Calculated properties

compound & space group & theory & volume per atom [Å3/atom] & experimental value \\
\hline
In₂SbSe₂ & #166 & r2SCAN+rVV10 & 31 & - \\
Hf₂LiN₃ & #12 & r²SCAN & 11 & - \\
TiTaFeCoAs2 & P21/m & r²SCAN & 14 & - \\
Cs2NaBiCl6 & Fm-3m & r2SCAN+rVV10 & 31 & volume = 31.87 Å³/atom (298 K, diffraction) \\
ordered Sn₀.₅Ge₀.₅Te & #160 & r2SCAN+rVV10 & 30 & - \\
Ti15P2S31 & R3m & HSE06+D3 & 20 & - \\
In₂Ti₇B₁₂ & #187 & GGA-PBEsol & 10 & - \\
AuAl31As31I & R3m & r2SCANh & 23 & - \\